DFT results

Calculations on Cs2TlBiBr6 [No. 225] with DFT-PBE yield a calculated band gap of 1.75 eV.
Calculations on LiCuCl2 [No. 166] (P = 12 GPa) with DFT-PBE yield a calculated band gap of 2.65 eV.
With PBE0@PBE, we obtain for magnesium hafnate (MgHfO3) [No. 64] a calculated band gap of 5.75 eV.
Calculations on TiSiO4 [Pmma] with DFT-r2SCAN yield a calculated band gap of 3.80 eV.
With DFT (LDA), we obtain for Nb2CuAl [No. 47] ((001) plane strained biaxially by -0.5%) a calculated band gap of 0.00 eV.
In experiments on unstrained MgSiN2 (Pna21), the band gap is 5.6 eV (X-ray emission and absorption). Calculations on magnesium silicon nitride (MgSiN2) [No. 156] ((0001) plane strained biaxially by +0.5%) with DFT-HSE06 yield a calculated band gap of 2.68 eV.
With DFT-PBE, we obtain for Pb3HgS4 [No. 156] a calculated band gap of 0.84 eV.
With PBE0, we obtain for In2Ga3AlP6 [P3m1] a calculated band gap of 2.25 eV.
When MgF2 (P42/mnm) is measured, the band gap is 12.2 eV. With HSE03, we obtain for fluorite-type magnesium fluoride a calculated band gap of 8.28 eV.
Calculations on SnGeSi [P3m1] (+2.4% uniaxial strain along [0001], other dimensions held) with revPBE yield a calculated band gap of 0.00 eV.
With DFT-PBEsol, we obtain for Cu6Al5 [No. 15] (+3% biaxial (001) strain at constant perpendicular cell length) a calculated band gap of 0.00 eV.
Calculations on RuCoSi4 [No. 123] with LAK yield a calculated band gap of 0.00 eV.
Calculations on SnGeSi2O8 [No. 143] (P = 2 GPa) with HSE06@PBE yield a calculated band gap of 4.92 eV.
As measured, In0.5Ga0.5N (alloy, wurtzite, P63mc) has a band gap of 1.75 eV (film, 295 K, optical absorption). With GW (G0W0@PBE), we obtain for ordered In0.5Ga0.5N [No. 156] ((0001) plane strained biaxially by -0.75%) a calculated band gap of 1.10 eV.
Calculations on ordered Sc0.625In0.375N [No. 25] (+2.4% uniaxial deformation along [010], cell otherwise fixed) with PW91 yield a calculated band gap of 0.98 eV.
Calculations on Sr2ZrTiO6 [No. 87] with r2SCAN+D3(BJ)-ATM yield a calculated band gap of 3.11 eV.